Simulation summary

* TiSnO4 [P-421m]: r2SCAN+U E_form -2.60 eV/atom
* LaZn2Al2 [#139], compare: elements: RPBE V0 (RPBE) 20.63 Å³/atom, energy of formation E_f at the RPBE level -0.445 eV/atom [expt.: volume 20.29 Å³/atom (diffraction)]
* CsBiMnCl6 [#149]: r2SCAN+rVV10 E_form -1.63 eV/atom
* (0 1 0)-oriented PtGe2 surface [#58]: DFT (r2SCAN) work function Φ 4.65 eV
* (01-14)-oriented SrCu2GeS4 surface [#154]: DFT (r2SCAN) γ_surf 0.60 J m⁻²
* β-Ca2SiO4 [P21/c]: evGW0 from r2SCAN evGW0 direct band gap 8.22 eV
* NaGaGe2O6 [#15]: r2SCANh static dielectric constant 8.8
* Ba12In3O4 [#204]: r2SCAN+rVV10, from the optical spectrum free-carrier plasma energy 1.71 eV